DFT results

Calculations on Ag6Cd3Li3Sn4 (Cm, No. 8) with PBE yield a crystallographic density Dx of 7.701 g cm⁻³, an average nearest-neighbour interatomic distance of 2.959 Å, a unit-cell parameter a of 10.67 Å, a b of 9.680 Å, a unit cell dimension c of 8.124 Å and a conventional-cell β of 130.5 degrees. With PBE+D3(BJ), we obtain for BiSbS2Te (P2/m) a crystallographic density Dx of 6.395 g cm⁻³, an average nearest-neighbour interatomic distance of 2.782 Å, a unit-cell parameter a of 7.074 Å, a b of 4.075 Å, a unit cell dimension c of 9.705 Å and a conventional-cell β of 104.1 degrees. With LDA, we obtain for ordered Ga1.5Al0.5O3 (R3, No. 146) a crystallographic density Dx of 6.011 g cm⁻³, an average nearest-neighbour interatomic distance of 1.891 Å, a unit-cell parameter a of 4.904 Å, a unit cell dimension c of 13.21 Å and an average distance d_avg from Ga to the 6 nearest atoms of 1.986 Å. With PBE, we obtain for Ca2CdO4Zn (P-42m, No. 111) a crystallographic density Dx of 4.177 g cm⁻³, an average nearest-neighbour interatomic distance of 2.113 Å, a unit-cell parameter a of 5.190 Å, a unit cell dimension c of 4.751 Å, an average distance d_avg from Cd to the 4 nearest atoms of 2.232 Å and an average distance d_avg from Ca to the 4 nearest atoms of 2.245 Å. With PBEsol, we obtain for Pb2LaNbS2O4 (Pmm2) a crystallographic density Dx of 6.208 g cm⁻³, an average nearest-neighbour interatomic distance of 2.160 Å, a unit-cell parameter a of 4.160 Å, a b of 7.823 Å, a unit cell dimension c of 6.364 Å and a mean shortest distance from O to any other atom of 1.962 Å. With PBE, we obtain for InGa2PAs2 (Imm2) a crystallographic density Dx of 4.910 g cm⁻³, an average nearest-neighbour interatomic distance of 2.452 Å, a unit-cell parameter a of 4.113 Å, a b of 12.29 Å, a unit cell dimension c of 5.821 Å and an average distance d_avg from Ga to the 4 nearest atoms of 2.469 Å. With PBEsol, we obtain for In4NiO8Zn (F-43m, No. 216) a crystallographic density Dx of 6.663 g cm⁻³, an average nearest-neighbour interatomic distance of 2.053 Å, a unit-cell parameter a of 8.917 Å, an average distance d_avg from Zn to the 4 nearest atoms of 2.019 Å and an average distance d_avg from Ni to the 4 nearest atoms of 1.985 Å. With PBEsol, we obtain for In8AsP3Sb4 (P3m1) a crystallographic density Dx of 5.405 g cm⁻³, an average nearest-neighbour interatomic distance of 2.633 Å, a unit-cell parameter a of 8.778 Å, a unit cell dimension c of 7.244 Å, an average distance d_avg from As to the 4 nearest atoms of 2.681 Å and an average distance d_avg from P to the 4 nearest atoms of 2.608 Å. Calculations on C3GeSn3Zr (R3m, No. 160) with PBE yield a crystallographic density Dx of 6.025 g cm⁻³, an average nearest-neighbour interatomic distance of 2.269 Å, a unit-cell parameter a of 7.682 Å, a unit cell dimension c of 8.995 Å, an average distance d_avg from Sn to the 4 nearest atoms of 2.346 Å and an average distance d_avg from Zr to the 4 nearest atoms of 2.324 Å. With r²SCAN, we obtain for orthorhombic perovskite barium metaplumbate a crystallographic density Dx of 8.257 g cm⁻³, an average nearest-neighbour interatomic distance of 2.275 Å, a unit-cell parameter a of 6.046 Å, a b of 8.536 Å, a unit cell dimension c of 6.118 Å and an average distance d_avg from Pb to the 6 nearest atoms of 2.172 Å. Experiment gives it a = 6.007, b = 8.476, c = 6.063 Å (diffraction, on the paper's own axes). Experiment gives BaPbO3 (perovskite, Pm-3m) a density of 8.3 g/cm³. Calculations on Al2InN6Sc3 (C2/m, No. 12) with LDA yield a crystallographic density Dx of 5.219 g cm⁻³, an average nearest-neighbour interatomic distance of 2.101 Å, a unit-cell parameter a of 13.44 Å, a b of 3.093 Å, a unit cell dimension c of 6.115 Å and a conventional-cell β of 104.0 degrees. With PBE, we obtain for HfN6Nb2TaTi2 (Pmm2, No. 25) a crystallographic density Dx of 9.447 g cm⁻³, an average nearest-neighbour interatomic distance of 2.171 Å, a unit-cell parameter a of 3.107 Å, a b of 4.378 Å, a unit cell dimension c of 9.369 Å and an average distance d_avg from Nb to the 6 nearest atoms of 2.203 Å. With rVV10, we obtain for Al2B2N3P (P-6m2, No. 187) a crystallographic density Dx of 2.450 g cm⁻³, an average nearest-neighbour interatomic distance of 1.832 Å, a unit-cell parameter a of 3.454 Å, a unit cell dimension c of 9.750 Å, an average distance d_avg from N to the 3 nearest atoms of 1.901 Å and an average distance d_avg from P to the 3 nearest atoms of 1.994 Å. Calculations on GaIn2K (F-43m, No. 216) with PBEsol yield a crystallographic density Dx of 5.547 g cm⁻³, an average nearest-neighbour interatomic distance of 3.204 Å, a unit-cell parameter a of 7.400 Å, an average distance d_avg from In to the 8 nearest atoms of 3.204 Å and an average distance d_avg from Ga to the 8 nearest atoms of 3.204 Å. With PBE, we obtain for ordered Mg0.5Zn0.5 (Pmma, No. 51) a crystallographic density Dx of 4.139 g cm⁻³, an average nearest-neighbour interatomic distance of 2.851 Å, an average distance d_avg from Mg to the 12 nearest atoms of 2.961 Å and an average distance d_avg from Zn to the 12 nearest atoms of 2.942 Å. With r²SCAN, we obtain for CaCu2Pt3 (Cmmm, No. 65) a crystallographic density Dx of 12.45 g cm⁻³, an average nearest-neighbour interatomic distance of 2.644 Å, a unit-cell parameter a of 5.054 Å, a b of 9.239 Å, a unit cell dimension c of 4.299 Å and an average distance d_avg from Cu to the 6 nearest atoms of 2.568 Å.